Computed values

Task: estimate the r2SCAN result for Ti5MoN6 [P3112].
Answer: volume 9.6 Å³ per atom

Task: estimate the r2SCAN+rVV10 result for BaSnS₃ [#62].
Answer: volume 24.4 Å³ per atom

Task: estimate the r2SCAN+rVV10 result for InSbSe [#11].
Answer: volume 30.6 Å³ per atom

Q: What does r2SCAN give for Ba₂GeSe [#63]?
A: The volume is 35.6 Å³ per atom.

Task: estimate the r2SCAN result for Th₅GeS₄ [#71].
Answer: volume 24.4 Å³ per atom

Q: What does r2SCAN+rVV10 give for tetragonal zircon BiVO4 [I41/amd]?
A: The volume is 14.2 Å³ per atom.
As measured, it has a volume of 14.63 Å³/atom (diffraction).

Task: estimate the r2SCAN+U result for Ni₇O₈ [#225].
Answer: volume 9.5 Å³ per atom

Task: estimate the r2SCAN+rVV10 result for NaSnN [#186].
Answer: volume 17.2 Å³ per atom
In the lab, it shows a volume of 17.44 Å³/atom (220 K, diffraction).

Task: estimate the r2SCAN+rVV10 result for SrBiS₂F [#129].
Answer: volume 22.6 Å³ per atom
Experiment gives SrBiS2F (P4/nmm) a volume of 22.98 Å³/atom (300 K, diffraction).

Q: What does r2SCAN give for PrAl₂₂O₃₄ [#1]?
A: The volume is 10.7 Å³ per atom.

Q: What does r2SCAN give for KErTe₂ [#166]?
A: The volume is 35.0 Å³ per atom.
In the lab, it shows a volume of 34.06 Å³/atom (diffraction).

Q: What does r2SCAN give for TaBeGa [#12]?
A: The volume is 13.2 Å³ per atom.

Task: estimate the r2SCAN+U result for MgV2O4 [I41/a].
Answer: volume 10.7 Å³ per atom
Measurements on MgV2O4 (Fd-3m) find a volume of 10.66 Å³/atom (diffraction).

Task: estimate the r2SCAN result for CuIn5Se4S4 [F-43m].
Answer: volume 23.9 Å³ per atom

Q: What does r2SCAN+rVV10 give for PrIn₇Se₂₀ [#8]?
A: The volume is 27.8 Å³ per atom.

Q: What does r2SCAN give for Zr₃PtC [#63]?
A: The volume is 17.7 Å³ per atom.